DFT results

Task: estimate the revTPSS result for HMnO2 (Cmcm).
Answer: electronic DOS in a window of about ±0.2 eV centered on the Fermi energy 0.329 states/eV per atom, spin polarization near EF 100 % and highest spin moment of any atom 3.789 μ_B

Q: What does MS2 give for Co2PdSi6 (P-3m1) (remark: doubtful: it includes the strain energy of another functional's geometry)?
A: The formation energy from the elements is -0.23 eV atom⁻¹.

Task: estimate the r2SCAN+D3(BJ) result for InB5N5P (Cm) (remark: doubtful: it includes the strain energy of another functional's geometry).
Answer: formation energy from the elements -0.94 eV atom⁻¹

Task: estimate the CHGNet 0.3.0 (machine-learned potential) result for a 2D sheet of BiSbSTe2 (isotropic in-plane strain of +1%).
Answer: elastic strain energy 0.443 meV per atom and mean in-plane 2D stress (positive = tensile) 0.236 N/m

Q: What does PBEsol give for Co3Pt2Ni3 (Pm) (under uniaxial strain of +1.5% in the [010] direction)?
A: The electronic DOS in a window of about ±0.2 eV centered on the Fermi energy is 1.171 states/eV per atom, the spin polarization near EF is -71.02 %, the highest spin moment of any atom is 1.800 μ_B, the elastic strain energy is 2.704 meV per atom and the uniaxial stress (tension positive) is 4.578 GPa.

Q: What does PET-MAD-S 1.6 (machine-learned potential) give for Cd5HgSe2Te4 (P3m1)?
A: The elastic constant C44 is 8.25 GPa, the Poisson's ratio (Voigt–Reuss–Hill average) is 0.378, the polycrystalline P-wave velocity is 3.019 km/s, the transverse wave speed cT in a polycrystalline solid is 1.337 km/s and the Debye temperature derived from elastic moduli is 139.9 K.

Task: estimate the MACE-MPA-0 (machine-learned potential) result for Zr2V3W4Mo (Cmm2).
Answer: formation energy from the elements 0.06 eV atom⁻¹

Task: estimate the PW91 result for a 2D sheet of CoCl2.
Answer: conduction band minimum below the vacuum level 6.07 eV

Task: estimate the PBEsol result for Ta2MoCo9 (R-3m).
Answer: calculated band-gap energy 0.00 eV

Task: estimate the MACE-MPA-0 (machine-learned potential) result for GeSiO4 (C2) (-3% uniaxial strain along [001]).
Answer: elastic strain energy 2.072 meV per atom and uniaxial stress (tension positive) -1.361 GPa

Q: What does PET-OMAD-S (machine-learned potential) give for BaTiO3 (Amm2)?
A: The atomic volume is 12.8 Å³ per atom.
When it is measured, the volume is 12.87 Å³/atom (diffraction).

Q: What does PBEsol give for B2 RbCl (ε_biax = +2.4% in the (110) plane)?
A: The volumetric mass density is 3.318 g/cc, the average nearest-neighbor distance ⟨dNN⟩ is 3.355 Å, the shortest Rb–X distance (X in the first shell) is 3.355 Å, the longest Rb bond length in the first coordination shell is 3.448 Å and the ε⊥ (normal to the (110) plane) is -1.768 %.
Experimentally, unstrained RbCl (phase not stated) has a density of 2800 kg/m³ (cubic).

Task: estimate the PBEsol result for Ag.
Answer: electronic DOS in a window of about ±0.2 eV centered on the Fermi energy 0.263 states/eV per atom, mean Fermi velocity ⟨vF⟩ 14.16 10⁵ m/s, Voigt–Reuss–Hill shear modulus 35.14 GPa, polycrystalline Young's modulus (Hill) 96.05 GPa, elastic constant C11 145.1 GPa and elastic constant C12 107.8 GPa
Measurements on it find a shear modulus of 30 GPa (polycrystal, annealed, commercial purity), a Young's modulus of 82.7 GPa (293 K, isotropic aggregate), a C11 of 124 GPa (A1, single crystal, 298 K, adiabatic) and a C12 of 94 GPa (fcc, single crystal, 300 K).

Task: estimate the LDA result for YGaN2 (I41/amd) (at the lattice parameters of YScN2).
Answer: calculated band-gap energy 1.20 eV

Q: What does PBEsol give for Ag2In2Sn (Cm) (ε_biax = +1% in the (100) plane)?
A: The electronic DOS in a window of about ±0.2 eV centered on the Fermi energy is 0.381 states/eV per atom, the elastic strain energy is 0.188 meV per atom and the average in-plane normal stress (+ tensile, − compressive) is 0.043 GPa.

Q: What does PBE give for MgZn2-type W2Ni3Si?
A: The atomic volume is 12.3 Å³ per atom.

Q: What does PBEsol give for Zr2Al (I4/mcm) (ε_biax = +0.5% in the (001) plane)?
A: The atomic volume is 20.4 Å³ per atom.

Q: What does PET-OMAD-S (machine-learned potential) give for Nb2V2CN3 (Cm) (under uniaxial strain of -1% in the [001] direction)?
A: The atomic volume is 9.7 Å³ per atom.

Task: estimate the PBE+D3(BJ) result for Sb2SSeI2 (Pmn21) (ε_biax = -3% in the (001) plane, all other strains zero).
Answer: calculated band-gap energy 1.37 eV

Task: estimate the PBEsol result for HfNb2CN2 (P-3m1).
Answer: lattice constant a 3.149 Å, c-axis length 7.672 Å, volumetric mass density 10.19 g/cc and average nearest-neighbor distance ⟨dNN⟩ 2.200 Å

Q: What does PBE+D3(BJ) give for In2Ga2SSe3 (R3m) (ε_biax = +1.6% in the (0001) plane)?
A: The lattice constant a is 3.913 Å, the c-axis length is 47.89 Å, the volumetric mass density is 5.005 g/cc, the average nearest-neighbor distance ⟨dNN⟩ is 2.557 Å, the shortest Se–X distance (X in the first shell) is 2.520 Å and the longest Se bond length in the first coordination shell is 2.634 Å.

Task: estimate the PBEsol result for AgCuO (Cmme) (at 10 GPa).
Answer: lattice constant a 5.903 Å, lattice constant b 8.249 Å, c-axis length 3.052 Å, volumetric mass density 8.377 g/cc, average nearest-neighbor distance ⟨dNN⟩ 1.916 Å and shortest O–X distance (X in the first shell) 1.817 Å

Task: estimate the PBE+D2 result for AlN (under uniaxial strain of -1% in the [0001] direction).
Answer: calculated minimum direct band gap 4.124 eV
Measurements on unstrained AlN (wurtzite, P63mc) find a band gap of 6.23 eV.

Task: estimate the MACE-MPA-0 (machine-learned potential) result for MgZnO2 (P3m1).
Answer: formation energy from the elements -2.17 eV atom⁻¹

Q: What does PET-OMat-S (machine-learned potential) give for NiB (P63/mmc) (ε_biax = +3% in the (0001) plane, all other strains zero)?
A: The elastic strain energy is 22.59 meV per atom and the average in-plane normal stress (+ tensile, − compressive) is 13.02 GPa.

Q: What does PBEsol give for GaAlN2 (Pmn21)?
A: The lattice constant a is 3.146 Å, the lattice constant b is 5.447 Å, the c-axis length is 5.093 Å, the volumetric mass density is 4.746 g/cc and the average nearest-neighbor distance ⟨dNN⟩ is 1.902 Å.

Q: What does LDA give for GaAlAsSb (R3m) (remark: without LO-TO splitting)?
A: The top zone-centre optical mode is 330 cm^-1.

Task: estimate the PBE result for GaAlP2 (P3m1) (-1.5% uniaxial strain along [11-20]).
Answer: static dielectric constant 11.5

Q: What does PET-OMat-S (machine-learned potential) give for PtPdSi2 (Pmn21)?
A: The Voigt–Reuss–Hill shear modulus is 64.90 GPa, the polycrystalline Young's modulus (Hill) is 171.2 GPa, the Poisson's ratio (Voigt–Reuss–Hill average) is 0.319, the polycrystalline P-wave velocity is 5.001 km/s, the transverse wave speed cT in a polycrystalline solid is 2.579 km/s and the Debye temperature derived from elastic moduli is 346.9 K.

Task: estimate the PBE result for Mn2STe (R-3m).
Answer: mean Fermi velocity ⟨vF⟩ 2.365 10⁵ m/s and highest spin moment of any atom 3.616 μ_B

Task: estimate the LDA result for NaLi5P2 (P3m1).
Answer: formation energy from the elements -0.67 eV atom⁻¹

Task: estimate the r2SCAN result for Ba2BiTaO6 (P4/mmm).
Answer: electronic DOS in a window of about ±0.2 eV centered on the Fermi energy 0.083 states/eV per atom